Calculated properties

[r²SCAN+rVV10] tetragonal ScSnTe (P4/nmm): volume = 25 Å³ per atom
[r²SCAN+rVV10] orthorhombic Sr₂As₃ (Pnna): volume = 27 Å³ per atom
[r²SCAN+rVV10] monoclinic Rb₃Ca₂PaS₆ (C2/m): volume = 28 Å³ per atom
[r²SCAN] trigonal TlPdTeO₆ (P3̄1c): volume = 13 Å³ per atom
[r²SCAN] monoclinic V₅Se₈ (C2/m): volume = 20 Å³ per atom
[r²SCAN+rVV10] Ra3Hf2Se7 (I4/mmm): volume = 30 Å³ per atom
[r²SCAN] SrNi2Si2N (I4/mmm): volume = 14 Å³ per atom
[r²SCAN+rVV10] C5H11NO2 (Pnma): volume = 7 Å³ per atom
[r²SCAN] Zr4InC2Te (P-6m2): volume = 18 Å³ per atom
[r²SCAN] tetragonal ScHf₂Ni₂ (P4/mbm): volume = 17 Å³ per atom
[r²SCAN] Ni2Cu2Zn7 (Imm2): volume = 13 Å³ per atom
[r²SCAN] tetragonal Fe₄Rh₅Cu (P4/mmm): volume = 13 Å³ per atom
[r²SCAN] orthorhombic ZrRh₂ (Pnma): volume = 16 Å³ per atom
[r²SCAN] hexagonal TbPt₂Sn (P6₃/mmc): volume = 20 Å³ per atom
[r²SCAN] orthorhombic CaAl₄S₇ (Pmn2₁): volume = 23 Å³ per atom
[r²SCAN] Ca2CuRuO6 (C2): volume = 11 Å³ per atom
[r²SCAN] RaSrHfSnO6 (F-43m): volume = 14 Å³ per atom
[r²SCAN+rVV10] C6H9O9P3 (P-1): volume = 10 Å³ per atom; vs observed: volume 10.34 Å³/atom (120 K, diffraction)
[r²SCAN] orthorhombic Zr₃PdPt₂Zn₂In (Amm2): volume = 18 Å³ per atom
[r²SCAN] tetragonal BaNiCuP₂ (I4̄m2): volume = 19 Å³ per atom
[r²SCAN] NaPbCuO4 (Imma): volume = 14 Å³ per atom
[r²SCAN] YRhSi2 (R-3m): volume = 18 Å³ per atom
[r²SCAN] tetragonal EuCu₆P₂ (P4/mmm): volume = 14 Å³ per atom
[r²SCAN] tetragonal Ni₉CuSn₂ (P4/mmm): volume = 12 Å³ per atom
[r²SCAN+rVV10] triclinic RbPuSiS₄ (P1̄): volume = 26 Å³ per atom
[r²SCAN] monoclinic Ba₃Rh₂In (P2₁/c): volume = 33 Å³ per atom
[r²SCAN] BaPd3AsP (Cmcm): volume = 22 Å³ per atom
[r²SCAN+rVV10] monoclinic Na₂CeSb₂Se₆ (C2/m): volume = 28 Å³ per atom
[r²SCAN] tetragonal Mn₂TaAl (P4/mmm): volume = 15 Å³ per atom
[r²SCAN] Sm3GaO6 (Cmc21): volume = 14 Å³ per atom; vs observed: volume 14.28 Å³/atom (diffraction)
[r²SCAN+rVV10] 1T-tantalum ditelluride (P3̄m1): volume = 27 Å³ per atom; vs observed: TaTe2 (C2/m): volume 26.32 Å³/atom (diffraction)
[r²SCAN] tetragonal Cu₂Ag₅ (I4/mmm): volume = 16 Å³ per atom